Simulation summary

orthorhombic GaAlAsSb [Pmc2_1], +1% equibiaxial strain in (100) by DFT (LDA) (remark: without LO-TO splitting) => highest-frequency Γ mode without LO–TO splitting 349 cm⁻¹
tetragonal YPt2B2C [I4/mmm] by PET-OMat-S (machine-learned potential) => arithmetic mean of the Voigt and Reuss shear moduli 83.00 GPa, E_VRH 219.3 GPa, stiffness matrix element C11 293.1 GPa, stiffness matrix element C12 167.2 GPa, stiffness matrix element C13 141.6 GPa, stiffness matrix element C33 356.9 GPa
SbAlO2S [P4mm] by LAK => formation energy per atom -1.76 eV per atom
hcp Ag, applied [11-20]–[0001] shear of +1.5% by PET-OMAD-S (machine-learned potential) => lowest ω_opt(Γ) (< 0 if imaginary) 71.68 cm⁻¹
monoclinic Ag2CO3, pressure: 12 GPa by HSEsol => calculated bandgap 1.92 eV [experimental value: Ag2CO3 (monoclinic, P21/m) at ambient pressure: band gap = 2.5 eV]
hexagonal W3V2C5 [P-6m2] by DFT-PBEsol => lowest ω_opt(Γ) (< 0 if imaginary) 79.26 cm⁻¹, basal-plane resistivity due to electron-phonon scattering at 300 K 30.83 micro-ohm cm, phonon-limited resistivity along the c axis at 300 K 155.0 micro-ohm cm, dimensionless electron–phonon coupling λel-ph 0.551, mean free path of electrons at 300 K 3.414 nm
tetragonal LaAuGa2Al4 [P4/mmm] by mBEEF => mean density of states in a window of roughly ±0.2 eV centred on EF 0.226 states/eV per atom
monoclinic SrH4O2Br2 [C2/m] by MS0 => atomic volume 21.3 Å³ per atom
hexagonal La3Rh2In3 [P-62m] by PET-OMAD-S (machine-learned potential) => K0 68 GPa
orthorhombic SrO3 [Aea2] by DD-r2SCANH => calculated bandgap 6.57 eV
rhombohedral CdTlAsSe [R3m] by PET-OMat-S+D3(BJ) (machine-learned potential) => arithmetic mean of the Voigt and Reuss shear moduli 16.08 GPa, E_VRH 43.08 GPa, stiffness matrix element C11 71.91 GPa, stiffness matrix element C12 34.08 GPa, stiffness matrix element C13 28.54 GPa, stiffness matrix element C33 75.94 GPa
orthorhombic LaYO3 [Pnma], -1.2% biaxial strain in the (001) plane by DFT-PBEsol (remark: without LO-TO splitting) => highest-frequency Γ mode without LO–TO splitting 613 cm⁻¹
rhombohedral PbGeSeTe [R3m] by DFT-PBEsol => me* 0.15 m₀
orthorhombic Cs2SeS2 [Cmc2_1] by r2SCAN+D3(BJ)-ATM => hole effective mass (harmonic mean over directions) 3.034 m₀
monoclinic RuCo2Ni2 [C2/m] by optB88-vdW => mean density of states in a window of roughly ±0.4 eV centred on EF 1.365 states/eV per atom, spin polarization near the Fermi level -32.92 %, maximum spin magnetic moment on a single atom 1.647 Bohr magnetons
rhombohedral CaZn2SO6 [R-3] by MACE-MPA-0+D3(BJ) (machine-learned potential) (remark: without LO-TO splitting) => highest-frequency Γ mode without LO–TO splitting 671 cm⁻¹
tetragonal HfTiMoCo [P4mm], in the HfTiMoPt lattice by WC => mean density of states in a window of roughly ±0.2 eV centred on EF 0.979 states/eV per atom, average vF 3.272 10⁵ m/s, spin polarization near the Fermi level -4.67 %, maximum spin magnetic moment on a single atom 0.715 Bohr magnetons
monoclinic Rb2PbCd2S4 [C2/m] by DFT (r2SCAN) => hole effective mass (harmonic mean over directions) 1.210 m₀
tetragonal SrCuSeF [P4/nmm], uniaxially strained by -2% along [110] by hybrid DFT (HSE06) => calculated bandgap 2.44 eV [experimental value: SrCuSeF (P4/nmm): band gap = 2.8 eV (film, UV-vis-NIR optical transmission)]
cubic AuInGe [F-43m] by DFT-PBEsol => calculated bandgap 0.00 eV
Hg5S2SeTe2 [R3m] by PET-OMat-S (machine-learned potential) => formation energy per atom -0.12 eV per atom
trigonal BaSr2As2 [P-3m1] by DFT-PBEsol => formation energy per atom -1.11 eV per atom
rhombohedral CsO3Cl [R3m] by hybrid DFT (HSE06) => atomic volume 20.6 Å³ per atom [experimental value: volume = 19.67 Å³/atom (298 K, diffraction)]
tetragonal Pb3HgS4 [P4/mmm] by DFT-PBEsol => mean density of states in a window of roughly ±0.2 eV centred on EF 0.098 states/eV per atom, arithmetic mean of the Voigt and Reuss shear moduli 27.52 GPa, E_VRH 71.69 GPa, stiffness matrix element C11 91.77 GPa, stiffness matrix element C12 55.02 GPa, stiffness matrix element C13 28.45 GPa